DFT results

orthorhombic NiCeBaS3 [Cmcm, orthorhombic] was studied in r2SCAN meta-GGA, where its theoretical E_gap equals 0.10 eV.

orthorhombic MoBaO4 [Pnma, orthorhombic] was studied in HSE06 hybrid DFT, where its theoretical E_gap equals 5.89 eV. Measurements on MoBaO4 (scheelite, I41/a) find an optical gap of 4.5 eV (powder, ball-milled 5 h at 500 rpm, crystallite size 24 nm, UV-Vis absorption).

Within HSE06 hybrid DFT, orthorhombic GaNiBO4 [Cmcm, orthorhombic] is found to have a theoretical E_gap of 4.59 eV.

Within GW (G0W0 from r2SCAN), monoclinic Bi2OS2 [C2/m, monoclinic] is found to have a theoretical E_gap of 2.17 eV. When Bi2OS2 (P4/nmm) is measured, the optical gap is 0.99 eV (from a Tauc plot that assumes a direct transition, at an unstated temperature, by diffuse reflectance, on a powder).

Within HSE06 hybrid DFT, orthorhombic Ba4AsCl5 [Immm, orthorhombic] is found to have a theoretical E_gap of 2.24 eV.

strontianite (SrCO3) [Pnma] was studied in GW (G0W0 from r2SCAN), where its theoretical E_gap equals 8.22 eV.

monoclinic PuBrCl2 [Cc, monoclinic] was studied in HSE06 hybrid DFT, where its theoretical E_gap equals 3.27 eV.

Within HSE06 hybrid DFT, trigonal PdAgRbCl6 [P312, trigonal] is found to have a theoretical E_gap of 1.71 eV.

Within HSE06 hybrid DFT, monoclinic C4H14Cl2N2O [C2/c, monoclinic] is found to have a theoretical E_gap of 6.79 eV.

ScTaNi2Sn2 [R3m] was studied in HSE06 hybrid DFT, where its theoretical E_gap equals 0.59 eV.

Within HSE06 hybrid DFT, trigonal In2Pt3PdTe6 [P-3m1, trigonal] is found to have a theoretical E_gap of 0.00 eV.

Within HSE06 hybrid DFT, KMnVCl6 [P312] is found to have a theoretical E_gap of 2.49 eV.